Compound, Symmetry, System, measured, Method, Remark, Cell volume per atom [Å3/atom]
CaScP, "P4/nmm, No. 129", -, -, DFT (r2SCAN), -, 21.9
hcp ruthenium metal, "P63/mmc, No. 194", -, volume 13.55 Å³/atom (diffraction), DFT-PBEsol, -, 13.3
PtCu, Pmma, -, -, HSE12, -, 13.6
CsKS, "R-3m, No. 166", -, -, DFT-PBEsol, -, 38.1
LaBrI2, "Cmcm, No. 63", -, -, rVV10, -, 37.4
Mg2H2O3, "P-3m1, No. 164", under uniaxial strain of -2% in the [11-20] direction, -, r2SCAN+D3(BJ), -, 8.2
ordered Zr0.5Ti1.5Pd, "Amm2, No. 38", -, -, DFT-PBEsol, -, 16.6
VTa, "P4/nmm, No. 129", -, -, DFT (r2SCAN), -, 15.7
HfTi5C6, "P-3m1, No. 164", -, -, GFN1-xTB (tight binding), -, 10.1
In2AlN3, P3m1, -1% biaxial strain in the (0001) plane, -, PET-MAD-S 1.6 (machine-learned potential), -, 13.6
barium silicofluoride, "R-3m, No. 166", under uniaxial strain of +1% in the [0001] direction, unstrained BaSiF6 (R-3m): volume 13.08 Å³/atom (diffraction), r2SCAN+SOC, -, 13.1
Zr2As, I4/mmm, +2% uniaxial strain along [001], -, PET-OMAD-S (machine-learned potential), -, 19.4
Li2TlAlSe4, "I-4, No. 82", (001) plane strained biaxially by -1%, -, DFT (r2SCAN), -, 25.0
Zn2Ge, Fm-3m, -, -, DFT (LDA), -, 16.8
nickel digermanide, "Fm-3m, No. 225", -, -, DFT (r2SCAN), -, 15.3
Cs2ScAlTe4, "C2, No. 5", -, -, DFT-PBEsol, -, 40.9
NaLiCdI4, "P2/m, No. 10", -, -, DFT-PBEsol, -, 32.8
Cd2ZrO4, "Imma, No. 74", -, -, vdW-DF, -, 15.2
Zn3PdAg, "C2/c, No. 15", at 5 GPa, -, DFT-PBEsol, -, 13.9
PtMn, "Pm-3m, No. 221", -, PtMn (P4/mmm): volume 14.66 Å³/atom (diffraction), DFT (r2SCAN), not the ground state, 15.1
Li4OCl2, "I4/mmm, No. 139", -, -, DFT (r2SCAN), -, 13.2
BaMoF6, R-3m, -, -, MACE-MPA-0 (machine-learned potential), -, 16.2
Li4CaSb2, "R-3m, No. 166", -, -, r2SCAN+rVV10, -, 21.6
SrZn2Al2, "P4/mmm, No. 123", -, -, DFT (r2SCAN), -, 20.4
scandium monoselenide, "P-6m2, No. 187", -, ScSe (Fm-3m): volume 20.09 Å³/atom (diffraction), hybrid DFT (HSE06), -, 20.4
Cs2NaTaTe3Se, Cm, -, -, DFT-PBEsol, -, 38.7
Y4CuAg3Sn2, "Cm, No. 8", -, -, SevenNet-0 (machine-learned potential), -, 23.3
BaCu2Ni, R3m, -, -, DFT-PBEsol, -, 19.9
Ni4Mg3In5, P-43m, -, -, HISS, -, 19.0
ordered Mg0.5Zn0.5Se, "R-3m, No. 166", -, -, PET-MAD-S 1.6 (machine-learned potential), -, 19.7
PtCoSi2, "P21, No. 4", -, -, DFT (r2SCAN), -, 12.5
Al7P2As3Sb2, "R3m, No. 160", (10-10) plane strained biaxially by -3%, -, hybrid DFT (HSE06), -, 23.0